{"formula": "KNa₂BN₂", "sg": "I4/mmm, #139", "case": "at a temperature of 300 K", "xc": "r²SCAN", "median free path (heat carriers) [nm]": 4.0, "median speed (heat carriers) [km/s]": 2.9, "median lifetime (heat carriers) [ps]": 1.5}
{"formula": "K₂Pb₂O₃", "sg": "I2₁3, #199", "xc": "r²SCAN", "electron Frohlich coupling": 1.38, "electron polaron binding [meV]": 69, "electron polaron mass [m_e]": 0.62, "hole Frohlich coupling": 1.08, "hole polaron binding [meV]": 54, "hole polaron mass [m_e]": 0.39}
{"formula": "LiSrP", "sg": "P6₃/mmc, #194", "xc": "r²SCAN", "percent change of axes for 1 percent of volume (a)": 0.29, "percent change of axes for 1 percent of volume (c)": 0.43}
{"formula": "ordered MoTe₀.₅Se₁.₅", "sg": "P-6m2, #187", "case": "at a temperature of 300 K", "xc": "r2SCAN+rVV10", "lattice thermal conductivity (a) [W/(m K)]": 39, "lattice thermal conductivity (b) [W/(m K)]": 39, "lattice thermal conductivity (c) [W/(m K)]": 1.2}
{"formula": "BaSr2Hf2O7", "sg": "I4/mmm", "case": "holes", "xc": "r2SCAN+SOC", "Seebeck coefficient at 600 K (doping 1e+18 per cm³) [μV/K]": 761, "Seebeck coefficient at 600 K (doping 1e+19 per cm³) [μV/K]": 563, "Seebeck coefficient at 600 K (doping 1e+20 per cm³) [μV/K]": 367, "Seebeck coefficient at 600 K (doping 1e+21 per cm³) [μV/K]": 192}
{"formula": "indium(III) telluride", "sg": "I4₁md, #109", "xc": "r2SCAN+SOC", "undoped Seebeck coefficient with scattering by density of states (900 K) [μV/K]": 300}
{"formula": "Pb2CdO2Cl2", "sg": "C2/m", "case": "holes", "xc": "HSE06+SOC", "highest power factor over relaxation time (with a coefficient of at least 100 microvolt per K, 300 K) [×10¹⁰ W/(m K² s)]": 6.9}
{"formula": "Pd₃B", "sg": "Pnma, #62", "xc": "r²SCAN", "highest phonon frequency [cm-1]": 542, "mean phonon frequency [cm-1]": 208, "Debye temperature of the mean phonon frequency [K]": 399, "widest phonon gap [cm-1]": 93, "zero point energy [meV/atom]": 38.7, "isochoric specific heat at 298 K [J/(g K)]": 0.272}
{"formula": "MnV₃O₈", "sg": "Cm, #8", "xc": "r2SCAN+U", "vibrational free energy (50 K) [meV/atom]": 71, "vibrational free energy (100 K) [meV/atom]": 70, "vibrational free energy (200 K) [meV/atom]": 63, "vibrational free energy (298 K) [meV/atom]": 48, "vibrational free energy (600 K) [meV/atom]": -31, "vibrational free energy (1000 K) [meV/atom]": -191}
{"formula": "La₅AgSe₈", "sg": "I-4, #82", "case": "holes", "xc": "r2SCAN+SOC", "Seebeck coefficient at 300 K (doping 1e+18 per cm³) [μV/K]": 620, "Seebeck coefficient at 300 K (doping 1e+19 per cm³) [μV/K]": 422, "Seebeck coefficient at 300 K (doping 1e+20 per cm³) [μV/K]": 226, "Seebeck coefficient at 300 K (doping 1e+21 per cm³) [μV/K]": 55}
{"formula": "lanthanum fluoride", "sg": "P6₃cm, #185", "xc": "r²SCAN", "volume [Å³ per atom]": 13.7, "measured": "volume = 13.62 Å³/atom (diffraction)"}
{"formula": "orthorhombic zinc monoarsenide", "case": "conduction-band electrons", "xc": "HSE06+SOC", "Seebeck coefficient at 300 K (doping 1e+18 per cm³) [μV/K]": -456, "Seebeck coefficient at 300 K (doping 1e+19 per cm³) [μV/K]": -262, "Seebeck coefficient at 300 K (doping 1e+20 per cm³) [μV/K]": -104, "Seebeck coefficient at 300 K (doping 1e+21 per cm³) [μV/K]": -29}